In experiments on Ga2O3 (β, C2/m), the smallest direct gap is 4.9 eV (ARPES). We ran HSE06 on Ga2O3 (#9) and found that its theoretical smallest valence-to-conduction band separation at the same k-point is 4.05 eV. Experimentally, GaS (P63/mmc) has a smallest direct gap of 2.79 eV (powder, diffuse reflectance) and a density of 3.86 g/cm³ (hexagonal (lamellar)). We ran HSE06 on 2H-GaS and found that its theoretical smallest valence-to-conduction band separation at the same k-point is 3.10 eV, its theoretical density is 3.49 g/cm^3 and its energy relative to competing phases is -94 meV atom⁻¹.